1. fluorite-type Sn2Pt in Fm-3m: LDA (VWN) density of states N(E) averaged over approximately EF ± 0.2 eV 0.351 states/eV per atom
2. intermetallic PdCoNi6 in P4/mmm: PBEsol magnetization M 0.74 μB/atom
3. NbWS4 in Cm, +1.8% shear strain between [001] and [010]: GFN1-xTB (tight binding) calculated electronic band gap 0.00 eV
4. AgAlC2O6 in R-3: MACE-MPA-0 (machine-learned potential) formation enthalpy -1.74 eV/atom
5. NiAs2 in Pa-3, on the lattice of PtAs2: PBE nearest-neighbor distance averaged over all atoms 2.520 Å, mean Ni-site bond distance (CN = 6) 2.520 Å
6. magnesium zinc oxide Mg3ZnO4 in Cmmm, under uniaxial strain of -2.4% in the [010] direction: WC effective mass of electrons 0.30 m0
7. cubic BaF2 in Fm-3m: WC formation enthalpy -3.92 eV/atom [lab value: formation enthalpy -1200 kJ/mol (298 K)]
8. CaCu5-type LaNi5 in P6/mmm: PBEsol density of states N(E) averaged over approximately EF ± 0.2 eV 1.060 states/eV per atom, spin polarization ratio near the Fermi energy -22.22 %, largest on-site spin moment 0.315 μ_B
9. tungsten molybdenum oxide WMoO6 in Cmm2, under uniaxial strain of -1.5% in the [001] direction: PBEsol (remark: doubtful) directional harmonic mean hole mass ⟨1/mh*⟩⁻¹ 1.746 m0
10. yttrium aluminum nitride YAlN2 in P-6m2: LDA (remark: without LO-TO splitting) top zone-centre optical mode 669 cm⁻¹
11. Al3AsSb2 in I-4m2: PBEsol effective mass of electrons 0.13 m0
12. intermetallic HfCo2 in Fd-3m: AM05 density of states N(E) averaged over approximately EF ± 0.2 eV 1.357 states/eV per atom, largest on-site spin moment 0.000 μ_B
13. lanthanum yttrium ruthenium silicide LaYRu6Si4 in Pmmm, -3% biaxial strain parallel to (010): PET-OMat-S (machine-learned potential) volume per atom 16.0 Å³/atom
14. gallium sulfide Ga2S3 in R-3c, +1.2% biaxial strain parallel to (0001): CHGNet 0.3.0 (machine-learned potential) frequency of the lowest Γ-point optical mode (negative values denote imaginary frequencies) -81.33 cm⁻¹
15. intermetallic Ti3Ta3Ru4Cu2 in P-3m1, -2.4% biaxial strain parallel to (0001): r2SCAN average in-plane normal stress (+ tensile, − compressive) -9.134 GPa
16. demicheleite-(Br) (BiSBr) in Pnma, under uniaxial strain of +1.2% in the [010] direction: HSE06@PBE calculated electronic band gap 2.58 eV [lab value: unstrained BiSBr (Pnma): band gap 1.95 eV (experimental value quoted from Springer Materials)]